Calculated properties

| formula | symmetry | case | functional | remark | CBM effective mass [m_e] | measured |
|---|---|---|---|---|---|---|
| Rb5LiS6 | Amm2 | - | r2SCAN | - | 0.74 | - |
| Y2Ga3Al2N7 | R3m | - | PBEsol | - | 0.40 | - |
| anatase-type ZrO2 | I41/amd | -3% (110) biaxial strain | r2SCAN | - | 0.62 | - |
| In3GaSe2S2 | P3m1 | - | PBE+D3(BJ) | - | 0.11 | - |
| wurtzite InP | P63mc | - | PBE | - | 0.04 | InP (P63mc): electron mass = 0.078 m_e (nanostructure, along c, magneto-photoluminescence up to 29 T) |
| GeSnO4 | F-43m | - | r2SCAN | - | 0.32 | - |
| ZnS | R3m | +4.5% shear strain between [11-20] and [0001] | PBE | - | 0.17 | unstrained ZnS (hexagonal (C6v)): electron mass = 0.28 m_e (single crystal) |
| WMo3S8 | P-6m2 | - | LDA | - | 0.54 | - |
| In2YAlN4 | I-4 | - | r2SCAN | - | 0.27 | - |
| ZnSiN2 | R3m | under 10 GPa | LDA | - | 0.45 | - |
| In2GaAlS6 | R3 | - | MS2 | - | 0.14 | - |
| InGaSSe | - | sheet, +2% uniaxial strain along a shortest lattice vector | PBEsol+D3(BJ) | - | 0.20 | - |
| AlBNP | P-6m2 | - | mBJ | - | 0.31 | - |
| cubic BaTiO3 | Pm-3m | - | GLLB-SC | - | 0.75 | BaTiO3 (phase not stated): electron mass = 10 m_e (smallest effective mass, slightly oxygen-deficient) |
| Ge3Hf3N8 | R3 | - | vdW-DF2 | - | 0.32 | - |
| Zn2SSe | P3m1 | - | r2SCAN | - | 0.16 | - |
| ScNbO4 | Cmmm | - | SCAN | - | 0.87 | - |
| Sr2AlTaO6 | P4/mmm | +0.75% (110) biaxial strain | r2SCAN | doubtful | 0.43 | - |
| TiSiO4 | Cmmm | - | PBE | - | 0.82 | - |
| SnZnO2 | Cmc21 | - | r²SCAN+rVV10 | - | 0.24 | - |
| MgZnO2 | Cm | uniaxial strain ∥ [100]: +1.5% | PBE | - | 0.26 | - |
| Al4Te2SeS | P3m1 | - | vdW-DF-C09 | - | 0.60 | - |
| HfSn3O8 | P-42m | under 4 GPa | revPBE | - | 0.23 | - |
| Bi2Te3 | R-3m | +0.75% (0001) biaxial strain | MS2 | doubtful: the gap is so narrow that the bands may be inverted | 0.08 | unstrained Bi2Te3 (tetradymite, R-3m): electron mass = 0.58 m_e (density-of-states) |
| Al2SeS | P-6m2 | - | PBE+D3(BJ) | - | 0.50 | - |
| WMo3Te8 | Imm2 | - | rev-vdW-DF2 | doubtful | 0.48 | - |
| InAl2GaPAs3 | Pm | +1.5% biaxial strain parallel to (001), zero out-of-plane strain | RPBE | - | 0.09 | - |
| ZrSn3C4 | P-43m | - | LDA | - | 0.39 | - |
| 21R-SiC | R3m | -1.6% (0001) biaxial strain | PBEsol | - | 0.50 | unstrained SiC (α, P63mc): electron mass = 0.6 m_e (averaged effective mass) |
| Sn3GeSi2N8 | Pm | - | LDA | - | 0.29 | - |
| BiAsO4 | I41/a | -1% (001) biaxial strain | PBE | - | 0.59 | - |
| TiWO5 | Cc | +2.4% biaxial strain in the (100) plane | PBE | doubtful | 1.63 | - |